Calculated properties

| formula | symmetry | system | theory | computed Eg [eV] | experimental value |
|---|---|---|---|---|---|
| WMoS3Se | P3m1 | +1% biaxial strain in the (0001) plane, other dimensions held | PBE+D3(BJ) | 0.76 | - |
| zinc-blende ZnS | - | biaxial ε∥ = -2%, (111) plane | HSE | 2.97 | unstrained ZnS (β, F-43m): band gap 3.66 eV |
| Ti8Ge7C | F-43m | - | RPBE | 0.00 | - |
| BaSrTi2O6 | Fm-3m | -4.5% uniaxial strain along [111], other dimensions held | SCAN | 2.10 | Ba0.5Sr0.5TiO3 (alloy, Pm-3m): optical gap 3.96 eV (film) |
| trigonal In3GaSe2S2 | P3m1 | - | GW (G0W0 from PBE) | 1.28 | - |
| monoclinic Hf2ZrTiN4 | P2/m | biaxial ε∥ = +2%, (001) plane | optB88-vdW | 0.00 | - |
| HfZr4S10 | R-3m | - | LDA | 0.00 | - |
| rhombohedral W4Ti | R-3m | - | GGA-PBE | 0.00 | - |
| trigonal WSSe | P-3m1 | biaxially strained by +2.4% in the (0001) plane, cell otherwise fixed | HSE06@PBE | 1.18 | WSSe (P3m1): optical gap 1.9 eV (film, 1 layer, 0 K, photoluminescence) |
| Pd | Fm-3m | - | GGA-PBEsol | 0.00 | band gap 0 eV (a metal, no gap) |
| GeSi11 | Pmm2 | - | GW (G0W0 from PBE) | 1.01 | - |
| spinel CdIn2O4 | - | biaxial ε∥ = +0.8%, (001) plane | GGA-PBE | 0.86 | - |
| GeBi2Te4 | R-3m | at 3 GPa | HSE | 0.68 | GeBi2Te4 (R-3m) at ambient pressure: band gap 0.2 eV (0 K) |
| monoclinic AgCu5Sn2 | Pm | - | LDA (VWN) | 0.00 | - |
| rhombohedral LaLuO3 | R-3c | at 12 GPa | LDA (VWN) | 3.74 | LaLuO3 (perovskite, Pnma) at ambient pressure: optical gap 5.6 eV |
| SrBaRhO4 | I4mm | -1.2% biaxial strain in the (001) plane | GGA-PBE | 0.00 | - |